Calculated properties

Within DFT (PBEsol), orthorhombic Ba₂AuSbS₄ (space group Pmmm) (1 GPa) is found to have a unit-cell edge length a of 4.141 Å, a lattice parameter b of 5.436 Å, a c-axis lattice parameter of 9.584 Å, a D_calc of 5.554 g/cm^3, an avg. NN distance rNN of 2.738 Å and a minimum first-shell distance around Ba of 2.853 Å.
Within PBE+U, orthorhombic Ba₂CrSi₂O₈ (space group Pba2) is found to have a cell volume per atom of 14.9 Å^3/atom.
tetragonal TlCrTe₂ (space group P4/mmm) was studied in DFT (PBEsol), where its magnetization M equals 1.05 Bohr magnetons per atom.
Within PET-OMat-S+D3(BJ) (machine-learned potential), Ga2In2AsSb3 (space group Pm) (-1% biaxial strain in the (100) plane) is found to have a cell volume per atom of 29.8 Å^3/atom.
As measured, unstrained HfS2 (P-3m1) has a band gap of 2.0 eV (indirect). Within HSE06@PBE, CdI2-type HfS₂ (+2% axial strain along [11̄00] at fixed cross-section) is found to have a computed band gap Eg of 1.78 eV.
tetragonal KScF₄ (space group I4̄m2) was studied in PET-MAD-S 1.6+D3(BJ) (machine-learned potential) (remark: without LO-TO splitting), where its ω_max(Γ) equals 584 1/cm.
Within HSE06@PBE, ZrSn3S8 (space group R-3m) is found to have a computed minimum direct band gap of 1.596 eV.
cubic Sr₂FeCuO₆ (space group Fm3̄m) (ε_[111] = +2.4%, uniaxial) was studied in DFT (r2SCAN), where its N(E) within ~0.2 eV of EF equals 0.425 states/eV per atom, its spin polarisation in the vicinity of the Fermi level equals -46.51 % and its largest on-site spin moment equals 2.680 Bohr magnetons.
rhombohedral Hf₂Zr₂TiN₅ (space group R3̄m) was studied in rSCAN, where its N(E) within ~0.2 eV of EF equals 0.366 states/eV per atom.
Experimentally, Sr2InTaO6 (Fm-3m) has a volume of 13.84 Å³/atom (diffraction). Within AM05, Sr2InTaO6 (space group Fm-3m) is found to have a cell volume per atom of 13.7 Å^3/atom.
orthorhombic BaSrF₂Cl₂ (space group Imma) (ε_[010] = -0.5%, uniaxial) was studied in DFT (PBE), where its first-shell Ba bond distance (max.) equals 2.675 Å and its mean strain normal to the load axis equals 0.161 %.
trigonal MnFeCo (space group P3m1) (ε_[112̄0] = +2.4%, uniaxial) was studied in DFT (r2SCAN), where its magnetization M equals 2.27 Bohr magnetons per atom.
Within DFT-LDA, tetragonal GeP₂Se₄ (space group I4̄m2) (remark: doubtful) is found to have a N(E) within ~0.2 eV of EF of 0.262 states/eV per atom.
ZrVSi2 (space group Pmc21) (on the lattice of ZrTiSi2) was studied in DFT (PBEsol), where its N(E) within ~0.2 eV of EF equals 0.728 states/eV per atom.
trigonal Au₃AgIn (space group P3m1) was studied in DFT-LDA, where its heat of formation equals -0.04 eV per atom.
Nb2CPb (space group P63/mmc) was studied in LAK (remark: doubtful: it includes the strain energy of another functional's geometry), where its heat of formation equals -0.28 eV per atom.
PtCoGeSi (space group Pmc21) was studied in DFT (PBE), where its D_calc equals 10.31 g/cm^3, its avg. NN distance rNN equals 2.329 Å, its unit-cell edge length a equals 3.469 Å, its lattice parameter b equals 6.131 Å, its c-axis lattice parameter equals 5.372 Å and its average Co-site bond length (10 nearest neighbors) equals 2.554 Å.
Within PET-OMat-S (machine-learned potential), Ti2WN3 (space group P-3m1) is found to have a cell volume per atom of 9.8 Å^3/atom.
Within hybrid DFT (HSE06), tetragonal Sr₂TiN₂Br₂ (space group I4/mmm) (20 GPa) is found to have a computed band gap Eg of 1.10 eV.
Within DFT-LDA, MgCd3Te4 (space group Cm) is found to have a cell volume per atom of 33.5 Å^3/atom.
Within PBEsol+D3(BJ), trigonal Al₂NP (space group P3m1) is found to have a Hill-averaged shear modulus GH of 53.77 GPa, a Hill Young's modulus EH of 139.9 GPa, an elastic constant C11 of 186.0 GPa, an elastic constant C12 of 81.77 GPa, an elastic constant C13 of 68.10 GPa and an elastic constant C33 of 249.9 GPa.
InGa2As2Sb (space group P3m1) (-1% biaxial strain in the (10-10) plane) was studied in DFT-LDA (remark: doubtful), where its N(E) within ~0.2 eV of EF equals 0.028 states/eV per atom.
anti-CdI2-type Ag₂O was studied in PET-OMat-S (machine-learned potential), where its Hill-averaged shear modulus GH equals 27.08 GPa, its Hill Young's modulus EH equals 74.16 GPa, its elastic constant C11 equals 115.5 GPa, its elastic constant C12 equals 62.28 GPa, its elastic constant C13 equals 95.66 GPa and its elastic constant C33 equals 167.7 GPa.
Within PBE0@PBE, Y2Bi2Se3Te3 (space group Cm) (-3% biaxial strain in the (100) plane) is found to have a computed band gap Eg of 2.15 eV.